DFT results

crystal; space group; system; theory; remark; result; experiment
Ag1 As1 F6 Se3; C2/m; -; DFT-HSE06; -; "ε_inf 3.41; n 1.85; optical anisotropy Δn 0.179; R (below Eg) 0.088; electronic polarizability 19.5 Å³ per formula unit"; -
C2 Ca1 O6 Sr1; Pmc2_1; -; DFT-r2SCAN; -; heat of formation -2.45 eV per atom; -
Ag1 Se3 Sr1 Y1; P2_1/m; -; r²SCAN+rVV10; -; "mean vibrational wavenumber of the Ag sublattice 92 cm^-1; mean vibrational wavenumber of the Sr sublattice 104 cm^-1; mean vibrational wavenumber of the Y sublattice 142 cm^-1; mean vibrational wavenumber of the Se sublattice 135 cm^-1"; -
CrTi2F9; C2; -; r²SCAN+U; -; net magnetization 0.08 μB/atom; -
Li2 O7 P2 Pd1; Imma; -; DFT-r2SCAN; -; V/N 12.4 Å^3/atom; volume = 11.42 Å³/atom (diffraction)
CaBe2Ge2-type SmNi2As2; -; -; DFT-r2SCAN; -; energy below which phonons contribute half of the electrical resistivity at 77 K 9.2 meV; -
Ca3 La1 O6 Rh1; R-3c; -; DFT-r2SCAN; -; "O c-axis RMS displacement at 298 K 0.085 Å; rms displacement of O perpendicular to c at 298 K 0.100 Å"; -
Ba3 Mg1 O6 Pt1; R-3c; 600 K; DFT-r2SCAN; -; "percentage ratio of third-order to harmonic forces under classical thermal sampling 22; 100 × τ_4ph⁻¹/τ_total⁻¹ for heat-carrying modes 9; percentage contribution of tunneling to thermal conductivity 17"; -
Ge1 K1 N1 O1; Pca2_1; -; DFT-r2SCAN; -; "mean vibrational wavenumber of the K sublattice 141 cm^-1; mean vibrational wavenumber of the Ge sublattice 287 cm^-1; mean vibrational wavenumber of the O sublattice 394 cm^-1; mean vibrational wavenumber of the N sublattice 597 cm^-1"; -
wurtzite-stannite Ag2HgSnS4; -; -; r²SCAN+rVV10 and r²SCAN; -; directionally averaged high-frequency permittivity 8.00; -
Mn4 O15 Sr7; P2_1/c; 300 K; r²SCAN+U; -; "median mean free path of heat carriers 17 nm; median velocity of the phonons responsible for heat conduction 2.9 km/s; median lifetime of the phonons responsible for heat conduction 5.5 ps"; -
C4 K2 N4 Pt1; Pccn; -; DFT-r2SCAN; -; "F_vib including zero-point energy at 50 K 89 meV atom⁻¹; F_vib including zero-point energy at 100 K 85 meV atom⁻¹; F_vib including zero-point energy at 200 K 70 meV atom⁻¹; F_vib including zero-point energy at 298 K 46 meV atom⁻¹; F_vib including zero-point energy at 600 K -62 meV atom⁻¹; F_vib including zero-point energy at 1000 K -257 meV atom⁻¹"; -
B1 Fe1; Cmcm; Fe 2p core level, reference: LaFePO, in space group 129; DFT-r2SCAN; -; "BE relative to EF 707.59 eV; XPS chemical shift 0.79 eV; initial-state term of the binding energy shift ΔEB 0.92 eV; final-state contribution to the core-level shift -0.12 eV"; -
β-FeSO4; -; 600 K; r²SCAN+U; -; "median mean free path of heat carriers 4.5 nm; median velocity of the phonons responsible for heat conduction 2.9 km/s; median lifetime of the phonons responsible for heat conduction 1.5 ps"; -
Pb2MoO5; C2/m; -; DFT-r2SCAN; -; "average on-site force constant of Pb 112 N/m; average on-site force constant of Mo 944 N/m; average on-site force constant of O 208 N/m"; -
GaSiSe; R-3m; -; r²SCAN+rVV10; -; computed smallest valence-to-conduction band separation at the same k-point 1.15 eV; -
Al2 Si2 Sr1; P-3m1; -; HSE06 + SOC; -; "intrinsic thermopower at 300 K -48 μV/K; intrinsic thermopower at 600 K -61 μV/K; intrinsic thermopower at 900 K -67 μV/K"; -
Cu2 Ge1 S2 Te2 Zn1; C2; 300 K; DFT-r2SCAN; -; "intragrain lattice thermal conductivity along a for a grain size of 100 nm 2.7 W/mK; lattice thermal conductivity κL of an individual 100 nm crystallite along the b axis 3.0 W/mK; c-axis κph within one 100 nm crystallite 3.0 W/mK"; -
Ag1 Co1 F3; P-1; -; DFT-HSE06; -; "ε_inf 2.57; n 1.60; optical anisotropy Δn 0.005; R (below Eg) 0.054; electronic polarizability 5.71 Å³ per formula unit"; -
Al2GeO4F2; Pnma; -; DFT-r2SCAN; -; "rms vibrational amplitude of Al in the a direction at 298 K 0.058 Å; rms vibrational amplitude of Al in the b direction at 298 K 0.057 Å; Al c-axis RMS displacement at 298 K 0.061 Å; rms vibrational amplitude of Ge in the a direction at 298 K 0.052 Å; rms vibrational amplitude of Ge in the b direction at 298 K 0.052 Å; Ge c-axis RMS displacement at 298 K 0.052 Å"; -
Cu2MnAlTe4; I-42m; -; r²SCAN+rVV10; without LO-TO splitting; ω_max(Γ) 311 cm^-1; -
Be2PN3; Cmc21; holes; r²SCAN + SOC; -; "absolute Seebeck coefficient S(T = 600 K) at doping level N = 1e+18 cm⁻³ 666 μV/K; absolute Seebeck coefficient S(T = 600 K) at doping level N = 1e+19 cm⁻³ 468 μV/K; absolute Seebeck coefficient S(T = 600 K) at doping level N = 1e+20 cm⁻³ 277 μV/K; absolute Seebeck coefficient S(T = 600 K) at doping level N = 1e+21 cm⁻³ 138 μV/K"; -
CuVO3; Im-3; -; DFT-r2SCAN; has imaginary modes; lowest phonon frequency ω_min (imaginary shown as negative) -108 cm^-1; -
Au1 O6 Y3; P-1; 300 K; DFT-r2SCAN; -; "intragrain lattice thermal conductivity along a for a grain size of 100 nm 5.2 W/mK; lattice thermal conductivity κL of an individual 100 nm crystallite along the b axis 5.6 W/mK; c-axis κph within one 100 nm crystallite 4.2 W/mK"; -